Computed values

With LAK, we obtain for chalcopyrite CdSiAs2 a lattice constant a of 6.020 Å and a lattice constant c of 11.057 Å. In the lab, it shows a = 5.885, c = 10.881 Å (experimental value quoted from earlier work).
With AFQMC, under hydrostatic pressure, we obtain for B1 CsH (based on the r²SCAN-rVV10 crystal structure) (remark: in a supercell of 8 atoms, carried to the infinite crystal by the RPA) a bulk modulus of 11 GPa. When CsH (Fm-3m) is measured, the bulk modulus is 8 GPa (NaCl structure).
With B3LYP, we obtain for tetragonal TbVO4 (#141) a formation energy of -3.35 eV per atom.
Calculations on orthorhombic CrB (#63) with revPBE+D3 yield a volume of 8.0 Å³ per atom. In experiments on CrB (Cmcm), the volume is 8.55 Å³/atom (diffraction).